DFT results

formula & space group & case & functional & remark & result & lab value \\
\hline
VCo & No. 221 & - & RPA@PBEsol & doubtful: it includes the strain energy of another functional's geometry & formation energy -0.1 eV/atom & - \\
NaLiTeO$_{4}$ & No. 82 & ε_[110] = +0.8%, uniaxial & PBEsol+D3(BJ) & - & calculated band gap 2.8 eV & - \\
TaWMo$_{2}$N$_{4}$ & No. 164 & - & PBEsol & - & bulk modulus 381 GPa & - \\
pyrite-type silica & - & - & r²SCAN & - & volume 7 Å³/atom & SiO2 (P3221): volume 12.55 Å³/atom (diffraction) \\
Ta$_{3}$W$_{2}$ & No. 139 & - & mBEEF & - & density of states within about 0.2 eV of the Fermi level 0.822 states/eV per atom & - \\
In$_{2}$Ga$_{4}$Sb$_{5}$P & No. 8 & - & r²SCAN & - & density 5.442 g/cm³; mean distance to the nearest neighbour 2.593 Å; lattice constant a 22.56 Å; lattice constant b 4.333 Å; lattice constant c 7.169 Å; β of the conventional cell 90.07 ° & - \\
Ag$_{2}$In$_{2}$Se$_{3}$S & No. 6 & ε_[010] = -1%, uniaxial & r²SCAN & - & longest distance from S to its first shell of neighbours 2.496 Å; mean transverse strain 0.404 % & - \\
BaSrPtI & P21/m & - & HSEsol & - & calculated band gap 0.0 eV & - \\
dicobalt silicide (Co$_{2}$Si) & No. 189 & - & PBEsol & - & volume 11 Å³/atom & Co2Si (Pnma): volume 10.89 Å³/atom (diffraction) \\
KTlH$_{2}$Br$_{4}$ & No. 97 & - & vdW-DF2 & doubtful & mean electron effective mass 0.48 m_e & - \\
BaAg$_{2}$GeS$_{2}$Te$_{2}$ & No. 5 & - & PBEsol & - & mean electron effective mass 0.66 m_e & - \\
HfZr$_{2}$SiO$_{8}$ & No. 121 & - & r²SCAN & - & volume 11 Å³/atom & - \\